According to PBEsol, B1 ScAs has an incompressibility of 93 GPa. As measured, GaSb (4-coordinated, F-43m) at ambient pressure has a bulk modulus of 56.1 GPa. At the PBEsol level, zinc-blende GaSb [F-43m] (under an applied pressure of 3 GPa) shows an incompressibility of 67 GPa. At the LDA level, NbRh [P4/mmm] shows an incompressibility of 257 GPa. At the PBEsol level, Ta2RhAl5 [P4/mmm] shows an incompressibility of 152 GPa. At the PBEsol level, K3AgCl4 [Pm-3m] shows an incompressibility of 24 GPa. According to PBEsol, ordered Sc0.25In0.5Al0.25N [Cmmm] has an incompressibility of 203 GPa. Measurements on unstrained InN (wurtzite, P63mc) find a bulk modulus of 125.5 GPa (X-ray diffraction). According to PBEsol, wurtzite InN (uniaxial strain ε = +3.6% along [11-20]) has an incompressibility of 127 GPa. According to r2SCAN, Ti2CO [R-3m] has an incompressibility of 238 GPa. At the PET-OMAD-S (machine-learned potential) level, AgCuAl2 [P2/m] shows an incompressibility of 112 GPa. According to PBEsol, AuAg2Pd [P-6m2] has an incompressibility of 152 GPa. According to PBEsol, ordered Sn0.25Si0.75 [P3m1] has an incompressibility of 73 GPa. At the r2SCAN level, RhCuAl2 [P4/mmm] shows an incompressibility of 169 GPa. According to r2SCAN, ZrVWC2 [R3m] has an incompressibility of 239 GPa. Experiment gives InSb (F-43m) a bulk modulus of 48.1 GPa (single crystal, 0 K, ultrasonic pulses). At the PET-OMAD-S (machine-learned potential) level, zinc-blende InSb shows an incompressibility of 49 GPa. According to PET-OMAD-S (machine-learned potential), ordered Hf0.75Ti0.25C [Pm-3m] has an incompressibility of 235 GPa. According to PET-OMAD-S (machine-learned potential), NaBiS2 [R-3m] has an incompressibility of 42 GPa.